With r²SCAN, we obtain for TaPd3 (R-3m) a density of states within about 0.4 eV of the Fermi level of 1.304 states/eV per atom and a highest zone-centre vibration of the computed cell of 202.7 cm⁻¹.
With HSE, we obtain for Ti4Al3 (P6/mmm) (+1.5% shear, axes [1-100] and [0001]) a lowest optical phonon at the zone centre (negative if imaginary) of 154.3 cm⁻¹.
With r²SCAN, we obtain for MnFeIrSn (Pmmm) a Poisson's ratio (Hill average) of 0.312, a longitudinal speed of sound in a polycrystal of 4.709 km/s, a transverse speed of sound in a polycrystal of 2.459 km/s and an elastic Debye temperature of 331.4 K.
Calculations on Ga5As4Sb (Imm2) with PET-OMAD-S (machine-learned potential) (remark: without LO-TO splitting) yield a highest zone-center phonon of 255 cm-1.
Calculations on V4SiS8 (F-43m) with LDA yield a density of states within about 0.4 eV of the Fermi level of 0.628 states/eV per atom, a largest spin moment on one atom of 0.019 μB and a spin polarisation near the Fermi level of 5.41 %.
Calculations on K2SiF2Cl4 (C2/m) with BLYP (remark: doubtful: it includes the strain energy of another functional's geometry) yield a formation energy of -2.04 eV/atom.
Calculations on Rb2LiBi (Cmcm) ((001) plane strained biaxially by -1%) with r²SCAN yield a lowest optical phonon at the zone centre (negative if imaginary) of 38.84 cm⁻¹.
Calculations on CaRuPb2O6 (R-3) with HSE yield a magnetic moment of 0.20 μB/atom.
Calculations on calcium dichloride (P-3m1) with rev-vdW-DF2 yield a volume of 27.7 Å³/atom. Experimentally, CaCl2 (Pnnm) has a volume of 28.09 Å³/atom (diffraction).
Calculations on PtPd2In3 (P4/mmm) with GGA-PBEsol yield a lowest optical phonon at the zone centre (negative if imaginary) of 51.16 cm⁻¹.
Calculations on Na2Cd2SSe2 (C2/m) with GGA-PBEsol (remark: doubtful) yield a mean electronic relative permittivity of 5.625 and a long-wavelength refractive index (mean over directions) of 2.372.
With PET-MAD-S 1.6+D3(BJ) (machine-learned potential), we obtain for AgInCl4 (I-4) (at 6 GPa) a volume of 22.3 Å³/atom.
Calculations on alpha-PbO2-type germanium oxide with TPSSh yield a calculated smallest direct gap of 3.318 eV. Measurements on GeO2 (rutile, P42/mnm) find a band gap of 4.6 eV (single crystal, spectroscopic ellipsometry).
With GGA-PBEsol, we obtain for TaVGe (Fmmm) a longitudinal speed of sound in a polycrystal of 5.247 km/s, a transverse speed of sound in a polycrystal of 2.763 km/s and an elastic Debye temperature of 370.6 K.
With r2SCAN+rVV10, we obtain for HgGeS (P3m1) ((0001) plane strained biaxially by -1.2%) a lattice constant a of 3.397 Å, a lattice constant c of 7.413 Å, a density of 6.843 g/cm³, a mean distance to the nearest neighbour of 2.726 Å, a shortest distance from Ge to its first shell of neighbours of 2.390 Å and a longest distance from Ge to its first shell of neighbours of 2.390 Å.
With r²SCAN, we obtain for Ag2Sn3 (P-3m1) (in the Ag2In3 lattice) a density of states within about 0.2 eV of the Fermi level of 0.397 states/eV per atom.